First-principles data

Task: estimate the HSEsol result for a neutral titanium vacancy in Ti2Mo2C3 (R-3m, No. 166) (28-atom cell).
Answer: electronic density of states near the Fermi level (within about 0.4 eV) 0.241 states/eV per atom

Task: estimate the SCAN+rVV10 result for the (101) surface plane of BaSc2As2 (I4/mmm, No. 139) (8.3 Å film).
Answer: electronic density of states near the Fermi level (within about 0.2 eV) 1.000 states/eV per atom

Task: estimate the DFT-HSE06 result for sulfur on the oxygen site (site 3 of 3) in Sn2PO4Cl (Ama2, No. 40) (1 in 24).
Answer: lattice parameter a 14.69 Å, b 8.975 Å, c lattice constant 4.880 Å, average distance from the dopant site to its nearest neighbor 2.037 Å and per-atom volume change ΔV/V_0 9.659 %

Task: estimate the HISS result for GeSi6C (R3m, No. 160).
Answer: electronic density of states near the Fermi level (within about 0.4 eV) 0.017 states/eV per atom

Q: What does DFT-PBEsol give for yttrium on the barium site in Ba2Pt4Ga3Sb (C222, No. 21) (1 in 6)?
A: The substitutional energy is -0.19 eV.

Task: estimate the DFT-PBEsol result for Mg2C (Fm-3m, No. 225).
Answer: electron effective mass 0.26 m0

Q: What does MACE-MPA-0 (machine-learned potential) give for a neutral cadmium-on-lanthanum antisite defect in La3CdAlS7 (P63, No. 173) (24-atom cell, from the pure elements)?
A: The formation energy E_f is 5.30 eV.

Task: estimate the DFT (LDA) result for the (100) surface plane of MoPtNi2 (I4/mmm, No. 139) (5.6 Å film).
Answer: work function φ 4.75 eV

Task: estimate the DFT-PBEsol result for the (10-10) surface of Y2Fe3Al (P63/mmc) (4.5 Å film).
Answer: net spin moment 0.89 μB/atom

Task: estimate the PET-MAD-S 1.6 (machine-learned potential) result for Sc4SbP2S (Cmmm, No. 65).
Answer: formation energy -1.62 eV/atom

Task: estimate the r2SCAN+rVV10 result for TaCrAlC (P-6m2, No. 187).
Answer: electronic density of states near the Fermi level (within about 0.2 eV) 0.392 states/eV per atom, spin polarisation in the vicinity of the Fermi level 25.68 % and maximum spin magnetic moment on a single atom 1.858 μB

Task: estimate the DFT-HSE06 result for RbK2P (Fm-3m).
Answer: lattice parameter a 8.032 Å, mass per unit volume 2.495 g/cm3, average nearest-neighbor distance ⟨d_NN⟩ 3.478 Å and shortest nearest-neighbor distance 3.478 Å

Q: What does SevenNet-0 (machine-learned potential) give for TiMn2Pt3 (Cmmm, No. 65) (remark: not the ground state; doubtful: it relaxed to a cell whose proportions differ from the given one's by over 8%; without LO-TO splitting)?
A: The highest phonon wavenumber at q = 0 (without LO–TO splitting) is 224 1/cm.

Q: What does r2SCAN+SOC give for thallium on the aluminum site in TiNi2Al (P63/mmc, No. 194) (1 in 8)?
A: The substitutional energy is 2.07 eV.

Q: What does MACE-MPA-0 (machine-learned potential) give for a two-dimensional crystal of Pt4SSe4Te3 (Pm, No. 6) (1 layer) (remark: doubtful: it includes the strain energy of another functional's geometry)?
A: The formation energy is -0.36 eV/atom.

Q: What does DFT (LDA) give for In6Al5GeP10Sb2 (Cm) (far pair) (remark: doubtful: it includes the strain energy of another functional's geometry)?
A: The E(pair) − E(isolated defects) is 0.165 eV.

Q: What does MACE-MPA-0 (machine-learned potential) give for Pd7In (I4/mmm, No. 139) (remark: without LO-TO splitting)?
A: The highest phonon wavenumber at q = 0 (without LO–TO splitting) is 192 1/cm.

Q: What does DFT-r2SCAN give for antimony on the cobalt site in L10 CoPt (P4/mmm, No. 123) (1 in 16)?
A: The maximum spin magnetic moment on a single atom is 2.211 μB.

Task: estimate the r2SCAN+SOC result for wurtzite-stannite Ag2ZnGeS4.
Answer: theoretical largest eigenvalue gap in the neighborhood of the Fermi level 1.194 eV and theoretical energy gap between occupied and unoccupied states 1.194 eV
In the lab, Ag2ZnGeS4 (phase not stated) shows a band gap of 2.5 eV (powder).

Q: What does BEEF-vdW give for VPt4 (I4/m, No. 87)?
A: The electronic density of states near the Fermi level (within about 0.2 eV) is 1.230 states/eV per atom.

Q: What does DFT-r2SCAN give for the (110) surface plane of IrGe2 (Fm-3m, No. 225) (12.5 Å film)?
A: The work function φ is 4.73 eV.

Task: estimate the DFT-PBEsol result for the (001) surface plane of Ag2Al (C2/c, No. 15) (11.5 Å film).
Answer: E_surf 0.98 J m-2

Q: What does DFT-HSE06 give for a neutral phosphorus-on-aluminum antisite defect (site 1 of 4) in In2Al4PSb5 (P1, No. 1) (24-atom cell, from the pure elements) (remark: doubtful: it includes the strain energy of another functional's geometry)?
A: The formation energy E_f is 2.26 eV.

Q: What does DFT-PBEsol give for the (001) surface of Ta2PtPd4 (C2/m) (12.6 Å film)?
A: The E_surf is 2.66 J m-2.

Task: estimate the DFT-r2SCAN result for Pb substituting for Sn in Cu2SnTe3 (Cm) (1 in 5).
Answer: lattice parameter a 7.502 Å, b 13.04 Å, c lattice constant 4.367 Å, avg. dopant–NN distance (4 neighbors) 2.953 Å and per-atom volume change ΔV/V_0 0.761 %

Task: estimate the DFT-PBEsol result for Rb2PdF6 (Fm-3m, No. 225).
Answer: V/N 17.4 Å^3/atom
Measurements on it find a volume of 17.48 Å³/atom (diffraction).

Task: estimate the DFT-HSE06 result for the (110) surface plane of Pd5Au4Bi (P4/mmm, No. 123) (4.7 Å film) (remark: doubtful: it includes the strain energy of another functional's geometry).
Answer: E_surf 0.88 J m-2

Task: estimate the MS-B86bl result for CdHgZnTe3 (P3m1, No. 156).
Answer: theoretical energy gap between occupied and unoccupied states 0.179 eV

Q: What does OFR2 give for a neutral interstitial hydrogen atom in Ga2AlN3 (C2221, No. 20) (48-atom cell, from the pure elements) (remark: doubtful: it includes the strain energy of another functional's geometry)?
A: The formation energy E_f is 3.18 eV.

Task: estimate the GAM result for the (010) surface plane of RuRh2Co2Al5 (Cm, No. 8) (8.2 Å film).
Answer: work function φ 4.66 eV

Q: What does DFT-HSE06 give for a neutral chlorine vacancy in Rb2AuCl (R-3m, No. 166) (28-atom cell) (remark: doubtful: the moment doesn't fit the electron count, so bands are partly filled on this k-mesh)?
A: The theoretical largest eigenvalue gap in the neighborhood of the Fermi level is 2.378 eV, the theoretical energy gap between occupied and unoccupied states is 0.000 eV, the net spin magnetization integrated over the cell is 0.750 μB and the maximum spin magnetic moment on a single atom is 0.007 μB.

Task: estimate the DFT-PBEsol result for Au8Zn2Sn (C2/m, No. 12).
Answer: electronic density of states near the Fermi level (within about 0.4 eV) 0.268 states/eV per atom